Compound; Symmetry; Case; experiment; Functional; Remark; Result
Tl2HgGeTe4 (100); I-42m; d_slab = 8.3 Å; -; PBEsol; -; surface energy σ 0.20 J m⁻²
Re3P4; P-1; neutral vacancy on the phosphorus sublattice (next to 5 Re), 35-site supercell, μ_Re at the Re-rich limit; -; TM; doubtful: it includes the strain energy of another functional's geometry; defect formation energy 2.79 eV
A15 Ti3Ir; -; zirconium substituting for iridium, substitution level 1/8; -; PET-MAD-S 1.6 (machine-learned potential); -; substitutional energy 3.61 eV
Mg3Cu8In; Cm; Li substituting for Cu (site 1 of 4), 1 in 24; -; PBEsol; -; "a 8.511 Å; unit cell dimension b 4.911 Å; unit-cell edge length c 8.538 Å; doped-site bond distance d_avg, averaged over the 6 nearest neighbours 2.490 Å; change in cell volume per atom 0.375 %"
PtPd2Cu9; P4/mmm; neutral Pt vacancy, 48-atom cell; -; HSE12; -; DOS within ~0.4 eV of E_F 0.222 states/eV per atom
Ba7SrPb2Te10; Amm2; -; -; PBEsol; -; formation energy per atom -1.45 eV/atom
CaLa5; P4/mmm; -; -; PBEsol; -; DOS within ~0.4 eV of E_F 1.521 states/eV per atom
BaPo (barium polonide); Fm-3m; rubidium substituting for barium, substitution level 1/16; -; PET-MAD-S 1.6 (machine-learned potential); -; substitutional energy 2.06 eV
CaRhN; P4_2/mmc; neutral carbon interstitial defect, 24-atom simulation cell, with respect to the elemental phases; -; vdW-DF3-opt1; doubtful: it includes the strain energy of another functional's geometry; defect formation energy 1.71 eV
Mg2SiO4 (magnesium orthosilicate); P-3m1; platinum substituting for magnesium (site 2 of 2), 6.25% Pt doping; -; MS-B86bl; -; "cell spin magnetic moment 1.998 Bohr magnetons; maximum local spin moment 1.292 Bohr magnetons"
LiYF4; I41/a; (001) surface, 10.7 Å film; bulk LiYF4 (I41/a): band gap = 10.5 eV; HSE06; -; theoretical minimum direct band gap 9.067 eV
ScNi2Sb (10-10); P6_3/mmc; d_slab = 10.9 Å; -; PBEsol; -; DOS within ~0.2 eV of E_F 0.666 states/eV per atom
V2TiO5 (010); Cmcm; d_slab = 9.6 Å; -; HSE06; -; ionisation energy 5.70 eV
NaSbSeS; P2/m; -; -; PBEsol; doubtful; hole effective mass m_h* harmonically averaged over directions 0.786 m₀
Ca2Pt3AlSi4; C222; nickel substituting for platinum (4-fold site), substitution level 1/9; -; OFR2; -; DOS within ~0.4 eV of E_F 0.369 states/eV per atom
A15 V3Ir; Pm-3n; -; band gap = 0 eV (A15, a metal, no gap); PBEsol; -; theoretical VBM–CBM gap 0.00 eV
SrCa3Pd4P4; Pmm2; -; -; LDA; doubtful: it includes the strain energy of another functional's geometry; energy relative to the composition-weighted average of CaPdP and SrPdP in their Pmc21 forms 10.31 meV atom⁻¹
Co3Ga2Al2; R-3m; -; -; LDA; doubtful: it includes the strain energy of another functional's geometry; formation energy per atom -0.42 eV/atom
LaRhSi; P2_13; tin substituting for silicon, substitution level 1/8; -; MACE-MPA-0 (machine-learned potential); -; substitutional energy 0.87 eV
Sr2ScNbO6; C2/m; neutral O interstitial, 30-atom cell; -; r2SCAN; -; maximum atomic displacement in the host lattice 0.594 Å
Cu2As2ClF9; P1; middle impurity pair; -; r2SCANh; "not the ground state; doubtful: it includes the strain energy of another functional's geometry"; pairwise interaction energy ΔE_int (positive = repulsive) -0.215 eV
Cd2ZnSe3; P31m; -; Cd2ZnSe3 (alloy, P63mc): band gap = 1.99 eV (295 K, photoluminescence); GW (G0W0@r2SCAN); -; theoretical minimum direct band gap 1.807 eV
Sc2RhZn; Fm-3m; neutral scandium-on-zinc antisite defect, 32-atom supercell; -; PBEsol; -; DOS within ~0.4 eV of E_F 0.777 states/eV per atom
φ-AgIn2; I4/mcm; Ir substituting for Ag, 1 in 8; -; PET-MAD-S 1.6 (machine-learned potential); -; substitutional energy -0.64 eV